Computed values

Ba3 Nb2 O9 Sr1 (space group P-3m1)
functional: SG4
lowest ω_opt(Γ) (< 0 if imaginary): -104.2 1/cm

Au1 Ba2 Na1 O4 (space group P4/mmm)
functional: CAM-B3LYP
calculated smallest valence-to-conduction band gap at the same k-point: 6.136 eV
isotropic shear modulus μ (Hill approximation): 46.50 GPa
Hill-averaged Young's modulus: 117.8 GPa
VRH Poisson's ratio: 0.267
longitudinal wave speed c_L in a polycrystal: 4.616 km/s
transverse elastic wave velocity in the polycrystal: 2.604 km/s

In1 O1 Ti2 (space group P6_3/mmc)
functional: DFT (PBEsol)
volume per atom: 14 A^3/atom

LiYRhP (space group F-43m)
functional: TM
harmonic mean of the directional hole effective masses: 0.302 m_e

As1 Ba1 In1 O6 Sr1 (space group F-43m)
functional: DFT-LDA
calculated smallest valence-to-conduction band gap at the same k-point: 0.452 eV

Pb3 Pt1 S7 Te1 (space group R3m)
functional: rev-vdW-DF2
volume per atom: 27 A^3/atom

C1 N1 Ta2 (space group P3m1), ε_biax = -2% in the (0001) plane
functional: optPBE-vdW
volume per atom: 13 A^3/atom

Ag3 Nb1 S3 Se1 (space group R3m)
functional: DFT-LDA
volume per atom: 25 A^3/atom

Li1 Na1 O4 Si1 Sr1 (space group I-4), ε_biax = -2% in the (001) plane
functional: DFT (PBEsol)
volume per atom: 12 A^3/atom

Cu1 Zn2 Zr1 (space group F-43m), lattice fixed to that of ZrAuZn2
functional: HSE06 hybrid DFT
mean density of states in a window of roughly ±0.2 eV centred on E_F: 0.309 states/eV per atom
average band velocity magnitude at E_F: 7.699 10⁵ m/s

hexagonal diamond tin (space group P6_3/mmc)
functional: HSE06 hybrid DFT
volume per atom: 35 A^3/atom
observed: Sn (I41/amd): volume = 27.05 Å³/atom (diffraction)

orthorhombic copper germanate, uniaxial strain ∥ [010]: -0.5%
functional: r2SCAN+D3(BJ)
remark: not the ground state
magnetic moment: 0.2 μB/atom

V (space group Im-3m)
functional: r2SCAN meta-GGA
remark: doubtful
total EPC strength λ: 1.914
mean free path of electrons at room temperature: 1.332 nm
observed: electron–phonon coupling constant = 0.59 (empirical value)

ordered Sn0.2Si0.2Ge0.6 (space group C2/m)
functional: HSEsol
calculated bandgap: 0.5 eV

Ag1 Sn1 Ti1 Zn1 (space group P4mm)
functional: LAK
ΔE_f: 0.0 eV/atom

C2 Ti1 W2 (space group Immm)
functional: DFT (PBEsol)
mean density of states in a window of roughly ±0.2 eV centred on E_F: 0.411 states/eV per atom
isotropic shear modulus μ (Hill approximation): 157.1 GPa
Hill-averaged Young's modulus: 394.9 GPa
direction-averaged Drude plasma frequency: 4.830 eV
direction-averaged resistivity scaling figure of merit (ρ_0λ): 11.18 10⁻¹⁶ Ω m²
VRH Poisson's ratio: 0.257